Simulation summary

compound, symmetry, functional, remark, site-resolved spin magnetic moment of Fe [μB], measured
D03 Fe₃Ga, Fm3̄m, LAK, -, 3.04, ordered moment = 2.5 μB (for Fe)
diiron arsenide, P4/nmm, DFT-PBEsol, -, 2.00, "ordered moment = 1.28 μB (Cu2Sb type, for Fe, site M(I))"
D03-ordered triiron aluminide, -, DFT-HSE06, -, 3.20, "ordered moment = 1.46 μB (D03, for Fe, 298 K, A site, neutron diffraction)"
calcite-type iron borate, -, DFT-HSE06, -, 4.10, "ordered moment = 4.7 μB (for Fe, 77 K)"
Fe₂Ge₃, P4̄c2, AM05, -, 0.00, -
cubic cesium sodium iron chloride, -, PBE+D3, -, 3.85, "ordered moment = 3.4 μB (for Fe, 1.5 K, neutron powder diffraction)"
terbium iron garnet (Tb₃Fe₅O₁₂), -, r²SCAN+rVV10, 4f moments left out, 3.82, -
spinel CdFe2O4, Fd-3m, r²SCAN+U, -, 4.02, -
CuAl2-type iron digermanide, -, DFT-PBE, -, 1.49, "ordered moment = 1 μB (for Fe, 4.2 K, approximate)"
iron(II) bromide, P3̄m1, optB88-vdW, -, 3.46, "ordered moment = 4.4 μB (CdI2-type, for Fe)"
kagome Fe₃Sn₂, -, revPBE+D3, -, 2.13, "ordered moment = 2.02 μB (rhombohedral, for Fe, 4.2 K)"
cementite (Fe3C), Pnma, revPBE+D3, -, 1.84, -